At the r²SCAN level, RbCrH₄ [P-62m] shows a largest atom-resolved magnetic moment of 2.13 μB, a volume magnetization μ_0M of 0.00 T and an E(lowest non-FM order) − E(FM) of -92 meV per magnetic atom. At the r2SCAN+rVV10 level, Ba₂BiInS₅ [Cmc2₁] shows a theoretical density of 5.15 g/cc, a decomposition energy ΔE_d (compound minus competing phases) of -21 meV per atom and a cohesive energy (E_coh) of 4.30 eV atom⁻¹. As measured, it has a density of 5.118 g/cm³ (single crystal, 293 K, X-ray density, single-crystal X-ray diffraction). According to r2SCAN+U, VTcCl₆ [P31m] has an enthalpy of formation of -1.25 eV atom⁻¹. At the r²SCAN level, CaPb(BO3)2 [R-3] shows a compression modulus of 115 GPa. At the GGA-PBE level, NiSiSe [Pca2₁] shows a theoretical density of 5.88 g/cc, a decomposition energy ΔE_d (compound minus competing phases) of 187 meV per atom, a cohesive energy (E_coh) of 4.29 eV atom⁻¹ and a N(E_F) of 0.02 per eV per atom. According to r2SCAN+rVV10, 3R-MoTe₂ has an enthalpy of formation of -0.30 eV atom⁻¹. Measurements on MoTe2 (P21/m) find a formation enthalpy of -84 kJ/mol (powder, 298.15 K, quoted from O'Hare and Hope). According to r2SCAN0, scheelite-type CaZnF₄ has an enthalpy of formation of -3.52 eV atom⁻¹. At the HSE06 level, monoclinic KClO₃ [P2₁/m] shows a theoretical band gap of 7.35 eV. When it is measured, the band gap is 8.0 eV (reflection and photoemission yield spectra). At the r2SCAN+rVV10 level, Ta₂S₄I [P3m1] shows an enthalpy of formation of -0.98 eV atom⁻¹. At the r2SCAN+rVV10 level, BaAl2 [Fd-3m] shows a theoretical band gap of 0.00 eV. At the r²SCAN level, BaCu₆O₈ [Fm-3m] shows an enthalpy of formation of -0.80 eV atom⁻¹. At the r²SCAN level, β-Si₃N₄ shows a theoretical density of 3.20 g/cc, a decomposition energy ΔE_d (compound minus competing phases) of -500 meV per atom and a cohesive energy (E_coh) of 6.02 eV atom⁻¹. As measured, Si3N4 (P63/m) has a density of 3.2 g/cm³ (ceramic, hot-pressed, >95% Si3N4). As measured, Si3N4 (α, P31c) has a cohesive energy of 3993.2 kJ/mol.